Simulation summary

## Ti2N (space group No. 164)
DFT-PBEsol results
formation energy: -1.4 eV per atom
measured: Ti2N (P42/mnm): formation enthalpy -1.373 eV/atom (handbook value quoted as experimental)

## Mg2SiO4 (space group I4/mmm)
rigid-ion Morse (force field) results
V/N: 10 Å^3/atom
measured: Mg2SiO4 (Pnma): volume 10.36 Å³/atom (295 K, diffraction)

## CaAl2S4 (space group Fd-3m)
WC results
V/N: 21 Å^3/atom

## LaLuO3 (space group P3m1), +1.5% uniaxial strain along [11-20], other dimensions held
PET-OMat-S (machine-learned potential) results
remark: without LO-TO splitting
highest optical phonon frequency at Γ: 513 cm^-1

## SnPb6Ge7 (space group No. 5)
PET-OMat-S (machine-learned potential) results
GH: 21.86 GPa
isotropic Young's modulus in the Voigt–Reuss–Hill (VRH) scheme: 54.67 GPa

## PtSSe, isolated sheet
DFT-PBE results
formation energy: -0.4 eV per atom

## Pb2ZrNbO6 (space group No. 123), -2.4% [100] uniaxial strain
DFT-PBEsol results
unit-cell edge length c: 4.100 Å
theoretical density: 8.454 g/cc
average nearest-neighbor distance: 2.175 Å
min. Pb–1NN distance: 2.823 Å
distance from Pb to its farthest first-shell neighbor: 2.946 Å
average Poisson strain: 0.998 %

## LiCdPtSn (space group No. 216)
DFT-PBEsol results
lowest optical phonon frequency at Γ (imaginary shown as negative): 112.2 cm^-1

## TaN (space group P-62m)
DFT-PBEsol results
V/N: 11 Å^3/atom
measured: volume 11.34 Å³/atom (diffraction)

## WMoTe4 (space group No. 6)
DFT (LDA) results
density of states within about 0.4 eV of the Fermi energy: 0.338 states/eV per atom

## TaNb2N3 (space group No. 12), at 2.5 GPa
revPBE results
theoretical band gap: 0.0 eV

## GaB4As5 (space group Cm)
DFT-r2SCAN results
theoretical density: 5.307 g/cc
average nearest-neighbor distance: 2.108 Å
lattice parameter a: 11.61 Å
lattice parameter b: 3.491 Å
unit-cell edge length c: 8.610 Å
lattice parameter β (conventional cell): 119.1 degrees

## MgSnN2 (space group No. 156)
MACE-MPA-0+D3(BJ) (machine-learned potential) results
lowest optical phonon frequency at Γ (imaginary shown as negative): 115.5 cm^-1

## LaZrNO2 (space group No. 51), at 2.5 GPa
DFT-r2SCAN results
remark: doubtful
directionally averaged hole effective mass (harmonic mean): 0.662 m₀

## W2S3Se (space group No. 156), +0.5% biaxial strain parallel to (0001)
PBE+D3(BJ) results
lattice parameter a: 3.200 Å
unit-cell edge length c: 12.28 Å
theoretical density: 8.279 g/cc
average nearest-neighbor distance: 2.433 Å
min. S–1NN distance: 2.409 Å
distance from S to its farthest first-shell neighbor: 2.418 Å

## PdNi2 (space group No. 164)
DFT-r2SCAN results
theoretical band gap: 0.0 eV

## Ti3Pt (space group No. 223)
DFT-r2SCAN results
density of states within about 0.2 eV of the Fermi energy: 1.167 states/eV per atom

## tetragonal perovskite BaTiO3, -0.75% biaxial strain parallel to (001)
rigid-ion Morse (force field) results
remark: doubtful; without LO-TO splitting
highest optical phonon frequency at Γ: 652 cm^-1
measured: unstrained BaTiO3 (P4mm): highest zone-centre phonon 515 cm⁻¹ (single crystal, Raman)

## Ni2AlSe2 (space group No. 139)
DFT-PBE results
density of states within about 0.2 eV of the Fermi energy: 1.020 states/eV per atom
polarization-averaged intraband plasma energy: 4.161 eV
ab-plane unscreened plasma frequency: 4.276 eV
free-carrier plasma energy in the c direction: 3.921 eV
ρ0λ averaged over transport directions: 10.73 10⁻¹⁶ Ω m²
basal-plane ρλ: 10.51 10⁻¹⁶ Ω m²

## NbTa5IrPt (space group No. 25), +2% biaxial strain parallel to (100)
PET-MAD-S 1.6 (machine-learned potential) results
V/N: 17 Å^3/atom

## NiAs-type CrSe (space group P63/mmc)
DFT-r2SCAN results
remark: not the ground state
total magnetic moment per atom: 2.0 μB per atom

## CoNiAl2 (space group No. 123), at 4 GPa
DFT (LDA) results
lowest optical phonon frequency at Γ (imaginary shown as negative): 197.8 cm^-1

## TaW2 (space group No. 69), +1.2% [001] uniaxial strain
MACE-MPA-0 (machine-learned potential) results
V/N: 17 Å^3/atom

## L21 AuAgZn2
MACE-MPA-0 (machine-learned potential) results
lowest optical phonon frequency at Γ (imaginary shown as negative): 84.59 cm^-1

## AsScSeTe2 (space group No. 160)
PET-OMAD-S+D3(BJ) (machine-learned potential) results
C44: 56.94 GPa
Poisson's ratio from the Hill-averaged bulk and shear moduli: 0.256

## Hf4CrCN4 (space group No. 160), constrained to the Hf4TiCN4 lattice
DFT-PBE results
total magnetic moment per atom: 0.2 μB per atom

## YAlO3 (space group No. 140)
DFT-PBE results
formation energy: -3.3 eV per atom
measured: YAlO3 (perovskite, Pnma): formation enthalpy -1813.4 kJ/mol, or -3.7589 eV/atom (298 K)

## Mg2BiSbN4 (space group I-4m2)
SCAN results
DOS at EF: 0.165 states/eV per atom

## YGa2InN4 (space group No. 10)
PET-MAD-S 1.6 (machine-learned potential) results
bulk elastic modulus: 195 GPa

## CdMgZn2Se4 (space group P-42m), +2.4% biaxial strain in the (110) plane, other dimensions held
SCAN results
directionally averaged hole effective mass (harmonic mean): 0.320 m₀

## NbW2CN2 (space group P-6m2), +1.2% uniaxial strain along [0001]
PET-OMAD-S (machine-learned potential) results
V/N: 10 Å^3/atom

## Cr2MnFe (space group No. 123)
LAK results
remark: doubtful
mean Fermi velocity ⟨vF⟩: 2.291 10⁵ m/s